First-principles data

GaN (Cmc21), with +1.2% equibiaxial strain applied parallel to (11-20); HSE06@PBE; theoretical widest band gap in the vicinity of the Fermi level 3.178 eV; theoretical E_gap (HOMO-LUMO) 3.178 eV; vs measured: unstrained GaN (adamantine): band gap 3.4 eV (300 K)
rutile ZnF2 (P42/mnm), neutral F vacancy, 24-atom cell; r²SCAN+D3(BJ); theoretical widest band gap in the vicinity of the Fermi level 3.221 eV; theoretical E_gap (HOMO-LUMO) 0.000 eV; vs measured: undoped ZnF2 (P42/mnm): band gap 7.0 eV
PbCaTi2O6 (Pmm2), fluorine-on-oxygen substitution (site 2 of 4), 16.7% F doping; HSE03; theoretical widest band gap in the vicinity of the Fermi level 2.548 eV; theoretical E_gap (HOMO-LUMO) 0.000 eV
Al3PAs2 (I-4m2); MS2; theoretical widest band gap in the vicinity of the Fermi level 1.811 eV; theoretical E_gap (HOMO-LUMO) 1.811 eV
2H-MoS2 (P63/mmc); r2SCAN; theoretical widest band gap in the vicinity of the Fermi level 0.890 eV; theoretical E_gap (HOMO-LUMO) 0.890 eV
Ca2ZnN2 (I4/mmm), neutral Ca interstitial, 25-atom cell; PBE0@PBE; theoretical widest band gap in the vicinity of the Fermi level 1.620 eV; theoretical E_gap (HOMO-LUMO) 1.620 eV; vs measured: undoped Ca2ZnN2 (crystalline Ca2ZnN2, I4/mmm): band gap 1.6 eV (powder)
Sn2GeSiO8 (I-4); PBE0@PBE; theoretical widest band gap in the vicinity of the Fermi level 4.127 eV; theoretical E_gap (HOMO-LUMO) 4.127 eV
Ga2AlN3 (P3m1), carbon-on-nitrogen substitution (site 5 of 6), 16.7% C doping; PBE0 (remark: doubtful); theoretical widest band gap in the vicinity of the Fermi level 1.208 eV; net spin magnetization integrated over the cell 0.120 μB; maximum local spin moment 0.064 μB; vs measured: Ga2AlN3 (alloy, P63mc): band gap 4.09 eV (film, photoluminescence peak)
ScSbO4 (I-4), lutetium-on-scandium substitution, site fraction 1/8; r2SCAN; theoretical widest band gap in the vicinity of the Fermi level 4.268 eV; theoretical E_gap (HOMO-LUMO) 4.268 eV
fluorite CaF2; HSE06; theoretical widest band gap in the vicinity of the Fermi level 9.504 eV; theoretical E_gap (HOMO-LUMO) 9.504 eV; vs measured: band gap 12.1 eV
InGaAl2O6 (Cm), neutral O vacancy (site 3 of 6), 30-atom cell; PBE0@PBE; theoretical widest band gap in the vicinity of the Fermi level 4.175 eV; theoretical E_gap (HOMO-LUMO) 4.175 eV
ScInAl2O6 (R3), Sn substituting for Al (site 1 of 2), 1 in 8; HSE03; theoretical widest band gap in the vicinity of the Fermi level 4.130 eV; theoretical E_gap (HOMO-LUMO) 0.000 eV
ScInN2 (R-3m), oxygen-on-nitrogen substitution, +1.2% (0001) biaxial strain ({111} of the parent cubic lattice), 1 out of 14 replaced; PBE (remark: doubtful); theoretical widest band gap in the vicinity of the Fermi level 2.004 eV
rhombohedral Ca3SiO5 (R3m), chlorine-on-oxygen substitution (site 6 of 9), site fraction 1/15; PBEsol; theoretical widest band gap in the vicinity of the Fermi level 2.219 eV; theoretical E_gap (HOMO-LUMO) 0.000 eV
SiO2 (I41/amd), nitrogen-on-oxygen substitution, 25% N doping; PBE+D4; theoretical widest band gap in the vicinity of the Fermi level 3.856 eV; theoretical E_gap (HOMO-LUMO) 0.534 eV; vs measured: undoped SiO2 (phase not stated): band gap 9.0 eV (indirect)
Ga4SnO8 (C2/m), aluminum-on-gallium substitution (4-fold site), site fraction 1/8; PBE0@PBE; theoretical widest band gap in the vicinity of the Fermi level 4.861 eV; theoretical E_gap (HOMO-LUMO) 4.861 eV
Zn2GeSiN4 (Pc), neutral Ge-on-Zn antisite (site 2 of 2), 32-atom cell; PBEsol+D3; theoretical widest band gap in the vicinity of the Fermi level 1.667 eV; theoretical E_gap (HOMO-LUMO) 1.069 eV
W2S3Te (P3m1); LDA; theoretical widest band gap in the vicinity of the Fermi level 0.472 eV; theoretical E_gap (HOMO-LUMO) 0.472 eV
WMoS2Te2, vanadium-on-molybdenum substitution in a sheet, +2.4% in-plane biaxial strain, 25% V doping; PBEsol; theoretical widest band gap in the vicinity of the Fermi level 0.863 eV; theoretical E_gap (HOMO-LUMO) 0.000 eV
HfZr3O8 (Pmm2), Y substituting for Zr (site 2 of 2), 1 in 6; PBEsol; theoretical widest band gap in the vicinity of the Fermi level 4.079 eV; theoretical E_gap (HOMO-LUMO) 0.000 eV
ScInO3 (P63/mmc); HSE06; theoretical widest band gap in the vicinity of the Fermi level 3.728 eV; theoretical E_gap (HOMO-LUMO) 3.728 eV
TlGaTeSe (Ama2), phosphorus-on-selenium substitution (site 2 of 2), site fraction 1/8; AM05; theoretical widest band gap in the vicinity of the Fermi level 0.424 eV; theoretical E_gap (HOMO-LUMO) 0.000 eV
Bi2InSbTe6, sheet; PBE0@PBE; theoretical widest band gap in the vicinity of the Fermi level 1.521 eV; theoretical E_gap (HOMO-LUMO) 1.521 eV
Li2TaNbO6 (R3), molybdenum-on-tantalum substitution, site fraction 1/4; WC; theoretical widest band gap in the vicinity of the Fermi level 2.439 eV; theoretical E_gap (HOMO-LUMO) 0.000 eV
In4Ga3P6As (Cm), silicon-on-phosphorus substitution (site 5 of 6), site fraction 1/12; r2SCAN; theoretical widest band gap in the vicinity of the Fermi level 1.178 eV; theoretical E_gap (HOMO-LUMO) 0.000 eV
MgZn5S3Se3 (P3m1), neutral vacant selenium site (site 3 of 3), 36-site supercell; PBEsol+D3(BJ); theoretical widest band gap in the vicinity of the Fermi level 1.625 eV; theoretical E_gap (HOMO-LUMO) 1.625 eV
SbFeO3 (R3c); r2SCAN; theoretical widest band gap in the vicinity of the Fermi level 1.649 eV; theoretical E_gap (HOMO-LUMO) 1.649 eV
HfSnSSe3 (P3m1); PBE; theoretical widest band gap in the vicinity of the Fermi level 0.325 eV; theoretical E_gap (HOMO-LUMO) 0.325 eV
GeSiO4 (P21), neutral O vacancy (site 4 of 4), 24-atom cell; HSE06@PBE; theoretical widest band gap in the vicinity of the Fermi level 5.483 eV; theoretical E_gap (HOMO-LUMO) 5.483 eV
MgZnO2 (P3m1), nickel-on-zinc substitution, site fraction 1/9; PBE (remark: doubtful); theoretical widest band gap in the vicinity of the Fermi level 0.911 eV; vs measured: Mg0.5Zn0.5O (alloy): band gap 4.5 eV (film)
rhombohedral KNbO3; PBE0@PBE; theoretical widest band gap in the vicinity of the Fermi level 4.963 eV; theoretical E_gap (HOMO-LUMO) 4.963 eV
cubic SrTiO3 (Pm-3m), chlorine-on-oxygen substitution, site fraction 1/24; PBEsol; theoretical widest band gap in the vicinity of the Fermi level 1.764 eV; theoretical E_gap (HOMO-LUMO) 0.000 eV; vs measured: undoped SrTiO3 (cubic perovskite, Pm-3m): band gap 3.3 eV (indirect, approximate)